Simulation summary

HSEsol run on Pt4Ti3 in I4/mmm, ε_[100] = -0.8%, uniaxial finished: calculated Eg = 0.0 eV
HSE run on Zr3HfGe2N2 in P3m1, in the unit cell of HfZr3Sn2N2 finished: calculated Eg = 0.0 eV
SOGGA11 run on argutite (GeO2), sheared by +1.5% between the [001] and [110] axes finished: calculated Eg = 2.2 eV [expt.: unstrained GeO2 (rutile, P42/mnm): optical gap = 5.35 eV (direct-allowed transition)]
HSE run on rhombohedral FeLaO3, biaxially strained by +2.4% in the (0001) plane (remark: doubtful) finished: calculated Eg = 1.9 eV
GLLB-SC run on gamma-Sr2GeSe4, biaxially strained by -0.75% in the (001) plane finished: calculated Eg = 3.1 eV [expt.: unstrained Sr2GeSe4 (Ama2): band gap = 2.0 eV (optical)]
r2SCAN+D3(BJ) run on HgZnSeTe in P3m1 finished: calculated Eg = 0.0 eV
PBE0 run on Hg2Zn2Se3Te in C2 finished: calculated Eg = 1.5 eV
r2SCAN+rVV10 run on Zn3Zr2Hf in P4/mmm finished: calculated Eg = 0.0 eV